Calculated properties

DFT-PBEsol gives TiNb₂Al [No. 123] a bulk modulus of 151 GPa.

DFT-PBEsol predicts that YAuO2 [P63/mmc] has an elastic constant C33 of 291.7 GPa, an elastic constant C44 of 7.89 GPa and a Poisson's ratio (Hill average) of 0.397.

PET-OMAD-S (machine-learned potential) predicts that TaMo3 [P4/mmm] (remark: without LO-TO splitting) has a highest zone-center phonon of 246 cm-1.

DFT-PBE predicts that ZnO [No. 216] has an energy relative to the wurtzite structure of 7.10 meV/atom.

DFT (LDA) gives rock-salt CaSe (P = 1 GPa) an electron effective mass of 0.36 m_e.

B3LYP gives periclase (MgO) a theoretical smallest direct gap of 6.921 eV. When it is measured, the band gap is 8.0 eV (NaCl type).

DFT-PBEsol gives InSb [No. 216] (in the unit cell of GaSb) a mean distance to the nearest neighbour of 2.647 Å and a mean distance from the In site to its 4 nearest neighbours of 2.647 Å.

HSE06@PBE predicts that zinc-blende AlP (+1.6% (110) biaxial strain) has a theoretical band gap of 2.19 eV. In the lab, unstrained AlP (adamantine, F-43m) shows a band gap of 2.41 eV (300 K).

optB88-vdW predicts that LaCu₂ [No. 191] (P = 5 GPa) has a lowest optical phonon at the zone centre (negative if imaginary) of 120.6 cm⁻¹.

DFT-PBEsol gives WMoB [No. 156] (in the unit cell of WMoC) a resistivity times mean free path, ρλ (in the basal plane) of 12.01 10⁻¹⁶ Ω m² and a resistivity times mean free path, ρλ (along c) of 7.523 10⁻¹⁶ Ω m².

PET-OMAD-S (machine-learned potential) predicts that Rb₄BrF₃ [No. 221] (remark: doubtful: the cell and its end members may not have kept one structure) has an energy of mixing from RbF and RbBr in the Fm-3m structure of 149.4 meV/atom.

DFT-r2SCAN gives B2 TiAl (in the unit cell of TiMo) a density of states within about 0.2 eV of the Fermi level of 0.901 states/eV per atom, a mean Fermi velocity of 3.268 10⁵ m/s, a Drude plasma energy (mean over directions) of 4.530 eV and a resistivity times mean free path, ρλ (mean over directions) of 8.978 10⁻¹⁶ Ω m².

DFT (LDA) gives rock-salt PbTe [No. 225] (P = 1 GPa) a volume of 31.4 Å³/atom. Experiment gives PbTe (Fm-3m) at ambient pressure a volume of 33.90 Å³/atom (diffraction).

DFT-PBEsol predicts that MgZn₂O₃ [No. 119] (+2% (100) biaxial strain) has a lattice constant c of 13.79 Å, a density of 4.640 g/cm³, a mean distance to the nearest neighbour of 1.985 Å, a shortest distance from Zn to its first shell of neighbours of 1.988 Å, a longest distance from Zn to its first shell of neighbours of 1.998 Å and a strain normal to the (100) plane of -1.736 %.

DFT-PBEsol predicts that CaZn2Sb2 [P-3m1] (+2% biaxial strain in the (0001) plane, other dimensions held) (remark: doubtful) has a density of states within about 0.2 eV of the Fermi level of 0.059 states/eV per atom.

MACE-MPA-0 (machine-learned potential) predicts that CaGaSiH [No. 156] (+1.5% (0001) biaxial strain) has a lowest optical phonon at the zone centre (negative if imaginary) of 140.1 cm⁻¹.

DFT (LDA) predicts that LiZnP [No. 216] has a volume of 14.6 Å³/atom. When LiZnP (F-43m) is measured, the volume is 16.08 Å³/atom (diffraction).

DFT-PBEsol gives CsCl-type RuAl (biaxially strained by +2.4% in the (001) plane, cell otherwise fixed) (remark: doubtful) an energy relative to the unstrained cell of 22.02 meV/atom.

DFT-PBE predicts that LiMg₂P₂ [No. 139] has a formation energy of -0.31 eV/atom.

DFT-PBEsol gives YGaN₂ [No. 115] a volume of 14.4 Å³/atom.

DFT-PBEsol gives gray tin (Sn) (-1.2% (111) biaxial strain) a density of states within about 0.2 eV of the Fermi level of 0.069 states/eV per atom, an energy relative to the unstrained cell of 2.508 meV/atom and a mean in-plane stress, positive in tension of -1.014 GPa.

DFT-PBEsol predicts that orthorhombic FeTe₂ has a bulk modulus of 111 GPa.

PET-OMAD-S (machine-learned potential) predicts that MoB [P-6m2] has a formation energy of -0.08 eV/atom. When MoB (I41/amd) is measured, the formation enthalpy is -103.9 kJ/mol (powder, 298 K).

PET-OMat-S (machine-learned potential) predicts that Sc2InAlN4 [Cmmm] has a volume of 11.2 Å³/atom.

DFT-PBEsol predicts that TiWVC [No. 186] has a formation energy of -0.17 eV/atom.

DFT-r2SCAN predicts that Zn₂STe [No. 156] (P = 2 GPa) has a hole mass (harmonic mean over directions) of 0.304 m_e.

DFT (LDA) predicts that hcp Ag (P = 4.5 GPa) has a resistivity times mean free path, ρλ (in the basal plane) of 7.621 10⁻¹⁶ Ω m² and a resistivity times mean free path, ρλ (along c) of 8.305 10⁻¹⁶ Ω m².

HSE06@PBE gives ringwoodite (Mg₂SiO₄) (uniaxial [001] strain of +0.8%) a theoretical smallest direct gap of 6.893 eV. Experimentally, unstrained Mg2SiO4 (forsterite, olivine, Pnma) has a band gap of 8.8 eV (approximate).

DFT-r2SCAN gives CaCuS₂ [No. 123] (remark: doubtful) a density of states within about 0.2 eV of the Fermi level of 0.244 states/eV per atom.

DFT-PBEsol gives α-NiS [P63/mmc] (-0.8% uniaxial strain along [1-100]) an electron-phonon coupling constant λ of 0.765 and an electrons' mean free path at 300 K of 3.078 nm.

HSE06@PBE predicts that zinc-blende CdTe [No. 216] (+3.6% (001) biaxial strain) has a theoretical smallest direct gap of 1.190 eV. As measured, unstrained CdTe (F-43m) has a band gap of 1.56 eV (bulk).

PET-OMAD-S (machine-learned potential) predicts that antifluorite Na₂O (P = 5 GPa) (remark: without LO-TO splitting) has a highest zone-center phonon of 329 cm-1.